{"compound": "Ta3O6N", "space_group": "Cm", "method": "HSE06 hybrid DFT", "volume [Å³/atom]": 13.8}
{"compound": "AgGaSi₂P₄", "space_group": "I-42m, #121", "method": "HSE06+D3", "volume [Å³/atom]": 18.9}
{"compound": "LiMgPtCd", "space_group": "F-43m, #216", "method": "r2SCAN+rVV10", "volume [Å³/atom]": 16.4}
{"compound": "CdZr4N6", "space_group": "C2/m", "method": "DFT (PBEsol)", "volume [Å³/atom]": 13.1}
{"compound": "Cu₂TiO₃", "space_group": "Pmmn, #59", "method": "r2SCAN+U+rVV10", "volume [Å³/atom]": 12.1}
{"compound": "CsNaCaI₃Br", "space_group": "Pnma, #62", "method": "r2SCAN meta-GGA", "volume [Å³/atom]": 40.6}
{"compound": "TaW₂B", "space_group": "Pmmn, #59", "method": "r2SCAN meta-GGA", "volume [Å³/atom]": 13.6}
{"compound": "KNaSn₂Sb₂", "space_group": "P3m1, #156", "method": "r2SCAN+rVV10", "volume [Å³/atom]": 33.5}
{"compound": "Sc₇Ti₄N₁₂", "space_group": "P-1, #2", "method": "r2SCAN meta-GGA", "volume [Å³/atom]": 11.0}
{"compound": "β-cristobalite silica", "space_group": "I-42d, #122", "method": "r2SCAN meta-GGA", "volume [Å³/atom]": 15.0, "experiment": "SiO2 (P3221): volume 12.57 Å³/atom (diffraction)"}
{"compound": "Bi₆PoTe₂", "space_group": "P-3m1, #164", "method": "r2SCAN+D4", "volume [Å³/atom]": 34.9}
{"compound": "HfTi2N2", "space_group": "Immm", "method": "r2SCAN meta-GGA", "volume [Å³/atom]": 12.3}
{"compound": "Sc₂BiSb", "space_group": "R-3m, #166", "method": "r2SCAN meta-GGA", "volume [Å³/atom]": 26.3}
{"compound": "LiAl₅S₈", "space_group": "P4₃32, #212", "method": "r2SCAN meta-GGA", "volume [Å³/atom]": 17.9}
{"compound": "InO (indium monoxide)", "space_group": "I4/mmm, #139", "method": "revTPSS", "volume [Å³/atom]": 18.4}
{"compound": "MoSi₂ (molybdenum disilicide)", "space_group": "P6₂22, #180", "method": "r2SCAN meta-GGA", "volume [Å³/atom]": 13.3, "experiment": "MoSi2 (I4/mmm): volume 13.42 Å³/atom (diffraction)"}
{"compound": "Fe₂O₃ (ferric oxide)", "space_group": "C2/m, #12", "method": "r2SCAN+U", "volume [Å³/atom]": 10.9, "experiment": "Fe2O3 (R-3c): volume 10.06 Å³/atom (diffraction)"}
{"compound": "LiInTe₂ (lithium indium telluride)", "space_group": "Pmc2₁, #26", "method": "r2SCAN+rVV10", "volume [Å³/atom]": 32.6}
{"compound": "MgMoO₄ (magnesium molybdate)", "space_group": "P-1, #2", "method": "r2SCAN meta-GGA", "volume [Å³/atom]": 17.7, "experiment": "MgMoO4 (C2/m): volume 13.23 Å³/atom (293 K, diffraction)"}
{"compound": "Ba₄ScNb₃O₁₂", "space_group": "Im-3m, #229", "method": "r2SCAN meta-GGA", "volume [Å³/atom]": 13.9}
{"compound": "LiSr6Ga6TaO18", "space_group": "R-3", "method": "r2SCAN meta-GGA", "volume [Å³/atom]": 14.2}
{"compound": "TaS", "space_group": "R-3m", "method": "r2SCAN meta-GGA", "volume [Å³/atom]": 19.8}
{"compound": "Tb₂Ni₆InAl₉", "space_group": "P6/mmm, #191", "method": "r2SCAN meta-GGA", "volume [Å³/atom]": 15.4}
{"compound": "Ti3GeN", "space_group": "Cmcm", "method": "r2SCAN meta-GGA", "volume [Å³/atom]": 13.4}
{"compound": "MoO₃ (molybdenum trioxide)", "space_group": "R3, #146", "method": "r2SCAN+rVV10", "volume [Å³/atom]": 17.1, "experiment": "MoO3 (Pnma): volume 12.68 Å³/atom (293 K, diffraction)"}
{"compound": "NaMg₄Ag₃Sb₄", "space_group": "P-43m, #215", "method": "r2SCAN+rVV10", "volume [Å³/atom]": 22.8}
{"compound": "ordered Ga₀.₇₅Al₁.₂₅O₃", "space_group": "R3, #146", "method": "HSE06 hybrid DFT", "volume [Å³/atom]": 8.9}
{"compound": "Hg3Te2I2", "space_group": "C2", "method": "r2SCAN+rVV10", "volume [Å³/atom]": 37.0, "experiment": "Hg3Te2I2 (C2/c): volume 34.77 Å³/atom (diffraction)"}
{"compound": "LiAlW₂N₄", "space_group": "Pnnm, #58", "method": "r2SCAN meta-GGA", "volume [Å³/atom]": 9.1}
{"compound": "NaSrS", "space_group": "P4/nmm, #129", "method": "r2SCAN meta-GGA", "volume [Å³/atom]": 31.7}
{"compound": "FeSbO3", "space_group": "Pnma", "method": "r2SCAN+U", "volume [Å³/atom]": 11.8}
{"compound": "HfZrPt₂Ge₂", "space_group": "P-4m2, #115", "method": "r2SCAN meta-GGA", "volume [Å³/atom]": 19.4}